First-principles data

1. CoRu3Sc4 in I4/mmm, No. 139: r2SCAN cell length a 4.489 Å, unit-cell edge length c 12.68 Å, density ρ 7.047 g/cm³, nearest-neighbor distance averaged over all atoms 2.742 Å, shortest interatomic distance 2.741 Å
2. CoZr6As2 in P31m, No. 157: r2SCAN cell length a 7.508 Å, unit-cell edge length c 3.568 Å
3. ZnAu2Mn, (110) surface slab, about 9 Å thick: PBEsol cell length a 4.433 Å, b lattice parameter 6.269 Å, nearest-neighbor distance averaged over all atoms 2.690 Å, thickness between the outermost atoms 6.648 Å
4. Ru4TiGe3 in I4/mmm, No. 139: r2SCAN cell length a 4.262 Å, unit-cell edge length c 12.06 Å
5. SnZnCa in F-43m, No. 216: r2SCAN cell length a 6.661 Å
6. Ni6PdW in P4/mmm, No. 123, In incorporated on the Pd sublattice, 1 in 4: PBEsol cell length a 3.600 Å, unit-cell edge length c 7.169 Å, average distance from the impurity site to the 12 nearest atoms 2.596 Å, volumetric strain based on volume per atom 1.001 %
7. Hf2Zr2S5Te3, P substituting for S (site 3 of 5) in a sheet, 1 in 15: r2SCAN cell length a 3.728 Å, b lattice parameter 13.17 Å, thickness between the outermost atoms 3.959 Å, average distance from the impurity site to the 3 nearest atoms 2.525 Å, areal strain based on area per atom 0.062 %
8. Ta3Si2 in P4/mbm, No. 127, As incorporated on the Si sublattice, 1 in 12: r2SCAN cell length a 6.686 Å, unit-cell edge length c 3.513 Å, average distance from the impurity site to the 9 nearest atoms 2.656 Å, volumetric strain based on volume per atom 0.528 %
9. Zn7S5Te2 in Cm, I substituting for Te (site 2 of 2), 25% I: r2SCAN cell length a 17.24 Å, b lattice parameter 3.983 Å, unit-cell edge length c 9.792 Å, average distance from the impurity site to the 4 nearest atoms 2.802 Å, volumetric strain based on volume per atom 1.917 %
10. tristrontium silicate (Sr3SiO5) in P4/ncc, No. 130: HSE06 cell length a 7.037 Å, unit-cell edge length c 10.74 Å [lab value: a = 6.952, c = 10.76 Å (diffraction)]
11. Ga2Rh4FeCr in P4/mmm, No. 123: r2SCAN cell length a 4.258 Å, unit-cell edge length c 5.959 Å
12. ZnC in P-3m1, No. 164, B incorporated on the C sublattice, 1 in 18: r²SCAN+D3(BJ) cell length a 2.492 Å, unit-cell edge length c 9.263 Å, average distance from the impurity site to the 3 nearest atoms 1.492 Å, volumetric strain based on volume per atom -2.702 %
13. Al4TaHf in F-43m, No. 216: r2SCAN cell length a 7.305 Å
14. Te4O9 in R-3, Ge substituting for Te (6-fold site), 1 in 8: r²SCAN+rVV10 cell length a 9.270 Å, unit-cell edge length c 14.00 Å, average distance from the impurity site to the 6 nearest atoms 1.885 Å, volumetric strain based on volume per atom -3.903 %
15. tantalum tetratelluride (TaTe4) in P4/mcc, No. 124, W incorporated on the Ta sublattice, 1 in 8: r2SCAN cell length a 6.625 Å, unit-cell edge length c 6.916 Å, average distance from the impurity site to the 8 nearest atoms 2.853 Å, volumetric strain based on volume per atom -0.182 %
16. yttrium orthoaluminate (YAlO3) in Pnma, No. 62, W incorporated on the Al sublattice, 1 in 8: HSE06 cell length a 5.408 Å, b lattice parameter 7.424 Å, unit-cell edge length c 5.198 Å, average distance from the impurity site to the 6 nearest atoms 2.067 Å, volumetric strain based on volume per atom 3.019 %
17. wurtzite-derived magnesium germanium nitride, Ga incorporated on the Mg sublattice, 1 in 8: r2SCAN cell length a 5.531 Å, b lattice parameter 6.591 Å, unit-cell edge length c 5.197 Å, average distance from the impurity site to the 4 nearest atoms 2.001 Å, volumetric strain based on volume per atom 0.889 %
18. Ni2PdTiGe2 in P4mm, No. 99, As incorporated on the Ge sublattice (next to 4 Ni, 4 Pd and 1 Ti), 1 in 8: r2SCAN cell length a 3.670 Å, unit-cell edge length c 6.198 Å, average distance from the impurity site to the 9 nearest atoms 2.571 Å, volumetric strain based on volume per atom 0.257 %
19. BiSb3S3Te3, Sn incorporated on the Bi sublattice in a sheet, 1 in 4: PBEsol cell length a 4.074 Å, b lattice parameter 7.056 Å, thickness between the outermost atoms 7.476 Å, average distance from the impurity site to the 6 nearest atoms 2.894 Å, areal strain based on area per atom -0.587 %
20. Ti2RuNi2Al5 in P4/mmm: r2SCAN cell length a 2.906 Å, unit-cell edge length c 16.43 Å, density ρ 5.377 g/cm³, nearest-neighbor distance averaged over all atoms 2.595 Å, shortest interatomic distance 2.484 Å
21. GaBP2 in P3m1: HSE06 cell length a 3.502 Å, unit-cell edge length c 11.84 Å, density ρ 3.761 g/cm³, nearest-neighbor distance averaged over all atoms 2.099 Å, shortest interatomic distance 1.974 Å
22. Al5ZnS8 in F-43m, No. 216, Se incorporated on the S sublattice (next to 3 Al and 1 Zn), 1 in 32: r2SCAN cell length a 10.04 Å, average distance from the impurity site to the 4 nearest atoms 2.472 Å, volumetric strain based on volume per atom 0.550 %
23. VTi2Si2Ge in Cmmm, No. 65: r2SCAN cell length a 3.551 Å, b lattice parameter 4.314 Å, unit-cell edge length c 11.20 Å
24. ZnIrY in Cmcm, No. 63: r2SCAN cell length a 4.126 Å, b lattice parameter 9.894 Å, unit-cell edge length c 5.541 Å, density ρ 10.18 g/cm³, nearest-neighbor distance averaged over all atoms 2.709 Å, shortest interatomic distance 2.624 Å
25. YSc4AlN6 in Pmm2: r2SCAN cell length a 3.178 Å, b lattice parameter 4.552 Å, unit-cell edge length c 9.556 Å
26. scheelite scandium vanadate, Zn incorporated on the vanadium sublattice, 1 in 4: r2SCAN cell length a 4.926 Å, unit-cell edge length c 10.56 Å, average distance from the impurity site to the 4 nearest atoms 1.935 Å, volumetric strain based on volume per atom 2.564 %
27. NbTi2Mg in P4/mmm, No. 123: r2SCAN cell length a 3.310 Å, unit-cell edge length c 6.801 Å
28. V2ZnO4 in R3m, No. 160: r2SCAN cell length a 5.883 Å, unit-cell edge length c 14.80 Å
29. titanium trisulfide (TiS3) in P21/m, No. 11, Zn incorporated on the Ti sublattice, 1 in 8: r²SCAN+D3(BJ) cell length a 5.025 Å, b lattice parameter 3.406 Å, unit-cell edge length c 8.896 Å, average distance from the impurity site to the 8 nearest atoms 2.711 Å, volumetric strain based on volume per atom 2.329 %
30. PdRhFe2 in P4/mmm, No. 123: PBEsol cell length a 2.700 Å, unit-cell edge length c 7.073 Å
31. FePtCu2 in I-4m2: r2SCAN cell length a 3.762 Å, unit-cell edge length c 7.227 Å
32. Al2ZnY8 in C2/m, No. 12: r2SCAN cell length a 18.50 Å, b lattice parameter 5.091 Å, unit-cell edge length c 6.737 Å, density ρ 4.493 g/cm³, nearest-neighbor distance averaged over all atoms 3.046 Å, interaxial angle β in the conventional cell 104.6 degrees